Calculated properties

We ran PET-OMat-S+D3(BJ) (machine-learned potential) on BiScSTe$_2$ [R3m, #160] and found that its average volume per atom is 27.3 Å^3/atom.
When Cd$_2$In$_3$GaS$_8$ [C2, #5] is calculated with DFT-r2SCAN, the average volume per atom is 25.2 Å^3/atom.
When AgPd$_3$Zn$_4$ [R-3m, #166] is calculated with SevenNet-0 (machine-learned potential), the average volume per atom is 15.4 Å^3/atom.
When rock-salt RbCl [Fm-3m] is calculated with MACE-MPA-0 (machine-learned potential), the average volume per atom is 37.0 Å^3/atom. Experiment gives it a volume of 35.63 Å³/atom (diffraction).
When Co$_2$IrNiSi$_4$ [Pm, #6] is calculated with PET-OMat-S (machine-learned potential), the average volume per atom is 12.5 Å^3/atom.
We ran DFT-r2SCAN on chalcopyrite MgGeP$_2$ and found that its average volume per atom is 22.0 Å^3/atom.
We ran DFT-PBEsol on CoB$_4$ [Pnnm, #58] and found that its average volume per atom is 7.1 Å^3/atom.
We ran MACE-MPA-0 (machine-learned potential) on CsKNO$_8$I [I-4m2, #119] and found that its average volume per atom is 20.8 Å^3/atom.
When rock-salt MgS [Fm-3m, #225] is calculated with rSCAN, the average volume per atom is 17.6 Å^3/atom. In the lab, it shows a volume of 17.61 Å³/atom (diffraction).
When AgInTe2 [I-42d] is calculated with SevenNet-0 (machine-learned potential), the average volume per atom is 35.2 Å^3/atom. Experimentally, AgInTe2 (I-42d) has a volume of 33.02 Å³/atom (diffraction).
When GaS [R-3m, #166] is calculated with MACE-MPA-0+D3(BJ) (machine-learned potential), the average volume per atom is 22.1 Å^3/atom. As measured, GaS (P63/mmc) has a volume of 21.57 Å³/atom (diffraction).
We ran DFT-PBE on Fe$_2$Co$_2$PdPtMnNi [R3m, #160] and found that its average volume per atom is 13.0 Å^3/atom.
When thenardite (Na2SO4) [Fddd] is calculated with MACE-MPA-0 (machine-learned potential), the average volume per atom is 13.3 Å^3/atom. In the lab, Na2SO4 (Fddd) shows a volume of 12.67 Å³/atom (diffraction).
We ran PET-MAD-S 1.6 (machine-learned potential) on LaAgAl3 [I4mm] and found that its average volume per atom is 20.9 Å^3/atom.
We ran DFT-PBE on SnPbGe$_2$Si$_{20}$ [P1, #1] and found that its average volume per atom is 21.9 Å^3/atom.
We ran DFT-PBEsol on Ge$_3$Sn$_2$SiN$_8$ [R-3m, #166] and found that its average volume per atom is 10.9 Å^3/atom.
When ordered Ge$_{0.75}$Si$_{0.25}$ [P6$_3$mc, #186] is calculated with DFT-PBE, the average volume per atom is 22.9 Å^3/atom.
When Ta$_2$VNbO$_{10}$ [Amm2, #38] is calculated with DFT-PBE, the average volume per atom is 16.7 Å^3/atom.
We ran DFT-PBEsol on Ti$_2$N$_2$O [Cmc2$_1$, #36] and found that its average volume per atom is 16.2 Å^3/atom.
We ran SevenNet-l3i5 (machine-learned potential) on Ti3ZrO8 [P-42m] and found that its average volume per atom is 10.5 Å^3/atom.
We ran MACE-MPA-0 (machine-learned potential) on TaNb3O10 [Pm] and found that its average volume per atom is 14.6 Å^3/atom.
When rhombohedral WS$_2$ is calculated with PBE+D3(BJ), the average volume per atom is 17.4 Å^3/atom. In experiments on WS2 (R3m), the volume is 17.74 Å³/atom (diffraction).
When TaVC [P3m1, #156] is calculated with DFT-PBEsol, the average volume per atom is 12.2 Å^3/atom.
We ran PET-OMat-S (machine-learned potential) on Sn$_3$PbS$_4$ [Pm-3m, #221] and found that its average volume per atom is 25.5 Å^3/atom.
We ran MACE-MPA-0 (machine-learned potential) on bcc Nb and found that its average volume per atom is 18.2 Å^3/atom. As measured, it has a volume of 18.56 Å³/atom (diffraction).
We ran DFT-r2SCAN on ordered InP$_{0.75}$Sb$_{0.25}$ [P-43m, #215] and found that its average volume per atom is 27.9 Å^3/atom.
When NaAgAu$_2$F$_8$ [I422, #97] is calculated with PBEsol+D3(BJ), the average volume per atom is 13.7 Å^3/atom.
When Pt3IrSi4 [Cm] is calculated with DFT-PBEsol, the average volume per atom is 14.7 Å^3/atom.
We ran PET-OMat-S (machine-learned potential) on TiCrSb$_2$ [P-3m1, #164] and found that its average volume per atom is 21.3 Å^3/atom.
When Fe$_2$O$_3$ [R-3c, #167] is calculated with MACE-MPA-0 (machine-learned potential), the average volume per atom is 10.9 Å^3/atom. Experiment gives Fe2O3 (R-3c) a volume of 10.06 Å³/atom (diffraction).
When GaAl$_2$P$_3$ [P3m1, #156] is calculated with DFT-PBEsol, the average volume per atom is 20.3 Å^3/atom.
We ran DFT-PBEsol on ordered Si$_{0.5}$Ge$_{0.5}$O$_2$ [F-43m, #216] and found that its average volume per atom is 18.9 Å^3/atom.